| Formula | Symmetry | System | Method | Cell volume per atom [Å^3/atom] | measured |
|---|---|---|---|---|---|
| GaAl2N3 | P-3m1 | - | PET-OMat-S (machine-learned potential) | 8.8 | - |
| CaBeAsH | P3m1 | - | MACE-MPA-0 (machine-learned potential) | 14.8 | - |
| Hf3Zn | P4/mmm | - | LAK | 21.1 | - |
| Au2Al | P6_3/mmc | - | MS-B86bl | 17.2 | - |
| Ag10PtAu | Fmmm | -1.5% biaxial strain in the (100) plane | MACE-MPA-0 (machine-learned potential) | 17.4 | - |
| calcium oxide (CaO) | P6_3mc | - | rVV10 | 16.7 | CaO (Fm-3m): volume 13.95 Å³/atom (298 K, diffraction) |
| CaSnS2 | P4/mmm | -3% biaxial strain in the (001) plane | HSE06 hybrid DFT | 22.7 | - |
| SrRuFeB2 | I-4m2 | - | HSE06 hybrid DFT | 15.9 | - |
| CaBiSe3 | C2/m | - | HSE06 hybrid DFT | 31.5 | - |
| germanium tetrachloride (GeCl4) | I-42m | - | rVV10 | 28.0 | GeCl4 (P21/c): volume 29.76 Å³/atom (193 K, diffraction) |
| SnGe2 | C2/m | - | SOGGA | 26.2 | - |
| VRuCoSi3 | R3m | -1% biaxial strain in the (0001) plane | SevenNet-0 (machine-learned potential) | 14.3 | - |
| Ti2CuPd5 | I4/mmm | -1.2% biaxial strain in the (001) plane | CHGNet 0.3.0 (machine-learned potential) | 14.7 | - |
| KRbMg2P2 | P4mm | - | DFT (PBEsol) | 25.4 | - |
| RuPd3Al4 | Im-3m | - | DFT (PBEsol) | 13.8 | - |
| Sr5Ga | P4/mmm | - | DFT (PBEsol) | 43.3 | - |
| sodium bismuth sulfide (NaBiS2) | Pm | - | WC | 23.6 | - |
| Al3B2As5 | R3m | - | r2SCAN meta-GGA | 19.3 | - |
| MgZnSeTe | Cc | - | PET-OMAD-S (machine-learned potential) | 27.2 | - |
| PdAg | Pmmn | - | mBEEF | 16.0 | - |
| chalcopyrite silver gallium sulfide | - | - | WC | 21.3 | volume 21.15 Å³/atom (diffraction) |
| HfTa3C2As2 | P3m1 | - | DFT (PBEsol) | 14.2 | - |
| In3BP2Sb2 | Pmm2 | - | r2SCAN meta-GGA | 25.8 | - |
| BaRh3Al2 | P6/mmm | - | SOGGA | 17.7 | - |
| Cd5MgS4Te2 | P3m1 | - | DFT (PBEsol) | 27.2 | - |
| K2PdF3Br | Amm2 | - | AM05 | 20.8 | - |
| CdGaSbS | R3m | -2.4% biaxial strain in the (11-20) plane | DFT-LDA | 25.0 | - |
| TaAgPtPd | I-4m2 | - | r2SCAN meta-GGA | 15.8 | - |
| Ga2Se2S | Cm | - | vdW-DF3-opt1 | 22.1 | - |
| TiGeO4 | I-4m2 | +1.2% biaxial strain in the (001) plane | rigid-ion Morse (force field) | 10.9 | - |
| MoN2 | P63/mmc | at 20 GPa | r2SCAN meta-GGA | 9.0 | - |
| zircon-type hafnium silicate | - | -3% biaxial strain in the (001) plane | PET-OMat-S+D3(BJ) (machine-learned potential) | 10.4 | unstrained HfSiO4 (I41/amd): volume 10.73 Å³/atom (diffraction) |